First-principles data

NdTiTaO6 (Pna21) | r2SCAN meta-GGA | atomic volume 12 Å³ per atom
TiScB4 (No. 51), spin-orbit: if heavy | r2SCAN meta-GGA | electrical resistivity of a square nanowire 8 nm wide at 300 K (r2SCAN, with any SOC correction) 20.1 μΩ cm
SrMgTe2O6 (No. 14) | r2SCAN meta-GGA | calculated smallest direct band-gap energy E_g,dir 2.79 eV
α-LiAlO2 (R-3m), temperature: 300, grain: 20 | r2SCAN+rVV10 | r2SCAN BTE lattice thermal conductivity along c at 300 K 11.46 W m⁻¹ K⁻¹ [experimental value: LiAlO2 (P41212): thermal conductivity = 13.5 W/(m K) (300 K, experimental value quoted from Ortiz et al.)]
CsBa5Ta3Nb3O18 (Pmm2) | r2SCAN meta-GGA | ρ 7.74 g/cm3 | formation energy with respect to competing phases 36 meV per atom | cohesive energy 6.58 eV per atom | DOS at E_F 0.26 per eV per atom
Bi3Se4 (No. 166) | r2SCAN meta-GGA | rms group velocity of electrons at the Fermi energy 5.65 10⁵ m/s | ω_p,a 3.67 eV | ω_p (E ∥ b) 3.67 eV | ω_p,c 2.18 eV
scheelite-type zirconium orthogermanate, temperature: 300, mass of: Ge, mass: 28.1 | Boltzmann equation in r2SCAN, with Ge's mass set to 28.1 | coherence fraction κ_C/(κ_P + κ_C) at 300 K from r2SCAN BTE calculations with one element's mass modified 3.07 % | relative weight of four-phonon processes in the scattering of heat-conducting phonons at 300 K after changing the mass of one atomic species (r2SCAN Boltzmann transport) 2.0 % | mean free path above which phonons carry half of the heat at 300 K (Boltzmann transport equation, r²SCAN, altered mass for one element) 41.3 nm | κ_ph,a (300 K, r2SCAN BTE, modified mass for one atomic species) 13.84 W m⁻¹ K⁻¹ | κ_l,b (300 K, BTE, r2SCAN, mass substitution on one element) 13.84 W m⁻¹ K⁻¹ | κ_ph ∥ c (300 K, phonon BTE, DFT-r2SCAN, modified mass for one element) 10.48 W m⁻¹ K⁻¹
MgSi2P2Cl2 (No. 166) | Boltzmann equation in r2SCAN+rVV10 | off-diagonal share of the lattice thermal conductivity at 300 K from r2SCAN Boltzmann transport 1.00 % | average frequency-normalised phonon broadening at 300 K from r2SCAN including dispersion interactions 1.1 % | lattice thermal conductivity (κ_xx + κ_yy + κ_zz)/3 at 300 K (r2SCAN, BTE) 28.19 W m⁻¹ K⁻¹
Al6Mg5O14 (No. 2) | r2SCAN meta-GGA | G 111 GPa | Young modulus 279 GPa
ordered Sc0.125Ga0.875N (No. 8) | r2SCAN, of the electrons alone, at long wavelengths | optical birefringence 0.028 | refractive index (RI) 2.368
HgSO4 (mercury(II) sulfate) (No. 31) | HSE06 hybrid DFT | calculated bandgap energy 3.2 eV [experimental value: band gap = 4.13 eV (298 K, UV-Vis-NIR transmittance)]
Nd4Cd15S21 (P31m) | Meep, on r2SCAN with the gap of HSE06 | WGP extinction ratio at 193 nm 39.6 dB | TM transmittance of the wire-grid polarizer at 193 nm 26 %
AlLa2I3 (No. 164) | r2SCAN meta-GGA | ρ 4.91 g/cm3 | formation energy with respect to competing phases 35 meV per atom | cohesive energy 3.91 eV per atom | DOS at E_F 0.56 per eV per atom
NaLiAg6Ni2Pd2O12 (R3), temperature: 600, bands: hse06, doping: 19 | Boltzmann transport at a constant relaxation time (r2SCAN's bands fitted to HSE06's, with spin-orbit coupling) | S (p = 10¹⁹ cm⁻³, T = 600 K, constant τ) 572 μV K⁻¹ | conductivity mass of holes (p = 10¹⁹ cm⁻³, T = 600 K) 2.22 m0 | N_v*K* for 10¹⁹ holes/cm³ at T = 600 K 2.7 | peak thermoelectric power factor (PF) for holes at 600 K with a constant relaxation time of 10 fs 38.2 μW/(cm K²) | p-type PF_max (best axis, 600 K, τ = 10 fs) 53.3 μW/(cm K²) | best-to-worst-axis S²σ ratio at 600 K, at the hole concentration that maximizes the best-axis S²σ 5.6
Pb2P2Se6 (lead selenohypodiphosphate) (No. 148), temperature: 600, bands: hse06, carriers: holes, doping: 19 | AMSET without the carriers' screening of phonons (r2SCAN's bands fitted to HSE06's, with spin-orbit coupling) | hole mobility at 600 K (AMSET) 5 cm² V⁻¹ s⁻¹ | AMSET-calculated p-type mobility at 600 K along the axis with the second-highest mobility 6 cm² V⁻¹ s⁻¹ | relative contribution of polar optical phonons to hole scattering in the pure crystal at 600 K 93 % | polar optical phonon scattering rate of holes in the pure crystal at 600 K 381.5 per ps | μ_p from AMSET at 600 K and 10¹⁹ holes/cm³ 4 cm² V⁻¹ s⁻¹ | p-type conductivity at p = 10¹⁹ cm⁻³ and 600 K (AMSET) 7 S/cm
BiGa4Sb3 (No. 121) | r2SCAN meta-GGA | ρ 5.98 g/cm3 | formation energy with respect to competing phases 3 meV per atom | cohesive energy 2.84 eV per atom | DOS at E_F 0.00 per eV per atom